| Formula | Symmetry | System | lab value | Theory | Remark | Result |
|---|---|---|---|---|---|---|
| Ge6Si5C3 | Cm, monoclinic | - | - | BEEF-vdW | - | calculated band gap E_g 0.00 eV |
| AlGa7Te2Se6 | P3m1, trigonal | +2% uniaxial strain along [1-100], other dimensions held | - | AK13 | - | hole effective mass (harmonic mean over directions) 0.670 mₑ |
| Sn3AgAu3 | Cm, monoclinic | - | - | PET-OMat-S (machine-learned potential) | - | Voigt–Reuss–Hill shear modulus 13.34 GPa; E_Hill 37.69 GPa; Poisson's ratio from the Hill-averaged bulk and shear moduli 0.413; v_L (polycrystal) 2.867 km/s; shear sound speed (polycrystalline) 1.103 km/s; θ_D from the mean sound velocity 131.3 K |
| TiPbTeO6 | P-6c2, hexagonal | - | - | PBEsol | - | heat of formation -1.86 eV/atom |
| Al3Ni4MgCa2 | P-4m2, tetragonal | - | - | TPSS | doubtful: it includes the strain energy of another functional's geometry | heat of formation -0.26 eV/atom |
| Hg3BeS4 | I-42m, tetragonal | - | - | PET-OMat-S (machine-learned potential) | - | elastic stiffness constant C44 33.19 GPa; Poisson's ratio from the Hill-averaged bulk and shear moduli 0.318; v_L (polycrystal) 3.683 km/s; shear sound speed (polycrystalline) 1.902 km/s; θ_D from the mean sound velocity 222.8 K |
| PICl6 | P-421m, tetragonal | at 2 GPa | - | TASK | - | reflectivity R(λ = 589 nm) 9.928 %; optical constant n at 589 nm 1.920; imaginary refractive index (589 nm) 0.000; optical constant n at 193 nm 1.287; imaginary refractive index (193 nm) 0.419 |
| Ga2CS | P-4m2 | - | - | PET-OMat-S (machine-learned potential) | - | heat of formation -0.12 eV/atom |
| AlFe2B2 MAB phase | - | +3.6% uniaxial strain along [100] | unstrained AlFe2B2 (Cmmm): volume 9.28 Å³/atom (diffraction) | CHGNet 0.3.0 (machine-learned potential) | - | mean atomic volume 9.2 Å3/atom |
| In2Ag3Cu3 | R-3m, rhombohedral | +3% biaxial strain in the (10-10) plane, other dimensions held | - | r²SCAN | - | mean in-plane stress σ_∥ (positive = tensile) 5.716 GPa |
| Cs3Au2I | C2/c | - | - | PBEsol | - | energy per atom referenced to the Immm atomic arrangement -0.519 meV/atom |
| C18H14O2S2 | P-1, triclinic | at 4 GPa | - | HISS | doubtful | hole effective mass (harmonic mean over directions) 1.233 mₑ |
| KBaHgSb | P-43m | - | - | MACE-MPA-0+D3(BJ) (machine-learned potential) | - | ω_max(Γ) of the simulation cell 131.5 1/cm; energy per atom referenced to the F-43m atomic arrangement 19.27 meV/atom |
| Bi4Te2S | R-3m | on the lattice of Sb4Te2S | - | r²SCAN+D3(BJ) | - | elastic stiffness constant C44 33.83 GPa; Poisson's ratio from the Hill-averaged bulk and shear moduli 0.294 |
| nitronium nitrate (N2O5) | P63/mmc, hexagonal | at 2 GPa | - | r²SCAN+D4 | - | CBM effective mass 7.67 mₑ |
| Zr2IClBr4 | Cm | Cm order with 67% unlike pairs | - | HSE06+D3 | - | mean atomic volume 34.4 Å3/atom |
| InZnPTe | R3m, rhombohedral | - | - | MACE-MPA-0+D3(BJ) (machine-learned potential) | - | Voigt–Reuss–Hill shear modulus 21.73 GPa; E_Hill 58.40 GPa; elastic stiffness constant C11 101.0 GPa; elastic stiffness constant C12 48.65 GPa; elastic stiffness constant C13 36.99 GPa; elastic stiffness constant C33 113.9 GPa |
| Co5Sc | P6/mmm, hexagonal | - | - | PBEsol | - | lattice parameter a 4.685 Å; unit-cell parameter c 3.914 Å; D_calc 7.580 g/cc; average nearest-neighbour interatomic distance 2.415 Å |
| orthorhombic BaSi2 | - | - | band gap 1.3 eV (orthorhombic, BaSi2 type, 300 K, indirect; one of two listed values) | sX-LDA | - | calculated band gap E_g 1.00 eV |
| Ir3Cr | P63/mmc, hexagonal | +2.25% uniaxial strain along [0001] | - | LDA | doubtful | mean atomic volume 13.3 Å3/atom |
| BeCu4S5 | R3m | +1% biaxial strain in the (11-20) plane, other dimensions held | - | MACE-MPA-0 (machine-learned potential) | - | E_strain 1.871 meV/atom; mean in-plane stress σ_∥ (positive = tensile) 1.704 GPa |
| LuMoO4 | I41/amd | - | - | r²SCAN | - | net magnetic moment μ 0.17 Bohr magnetons per atom |
| ThCr2Si2-type Cu2BaS2 | - | +1.5% uniaxial strain along [110], other dimensions held | - | r²SCAN | doubtful: the differences between the cells may be largely numerical noise or rounding | lowest ω_opt(Γ) (< 0 if imaginary) 66.41 1/cm |
| beta-cristobalite SiO2 | I-42d | +2.4% biaxial strain in the (100) plane, other dimensions held | unstrained SiO2 (P42/mnm): optical gap 8.75 eV (single crystal, 290 K, optical absorption threshold) | r²SCAN | - | calculated smallest valence-to-conduction band gap at the same k-point 6.274 eV |
| AlInAs2 | P3m1, trigonal | -1% biaxial strain in the (11-20) plane | - | PET-OMAD-S (machine-learned potential) | - | lowest ω_opt(Γ) (< 0 if imaginary) 47.73 1/cm |
| Cu2PtSc2 | I4/mmm, tetragonal | - | - | HSE06 | - | D(E) averaged from about 0.2 eV below to about 0.2 eV above E_F 0.346 states/eV per atom |
| LiCo2IO6 | R3 | -0.75% biaxial strain in the (10-10) plane | - | HSE06 | - | unit-cell parameter c 12.74 Å; D_calc 5.982 g/cc; average nearest-neighbour interatomic distance 1.929 Å; shortest bond length from Li to its first coordination sphere 2.133 Å; distance from Li to its farthest first-shell neighbor 2.207 Å; out-of-plane strain ε_⊥ for the (10-10) orientation 0.580 % |
| WO3 | P-421m, tetragonal | +1% biaxial strain in the (110) plane | - | PBEsol | - | E_strain 1.944 meV/atom; mean in-plane stress σ_∥ (positive = tensile) 2.446 GPa |
| W2V3 | R-3m, rhombohedral | - | - | PBEsol | - | mean atomic volume 14.0 Å3/atom |
| Au3W | Pmmn, orthorhombic | +1.5% uniaxial strain along [010] | - | LAK | - | D(E) averaged from about 0.2 eV below to about 0.2 eV above E_F 1.005 states/eV per atom |
| CdNaF3 | Pm-3m, cubic | - | - | PBEsol+D3(BJ) | - | imaginary refractive index (193 nm) 0.449 |
| Ba3ZnP2O | P4/mmm | - | - | r²SCAN | - | heat of formation -1.44 eV/atom |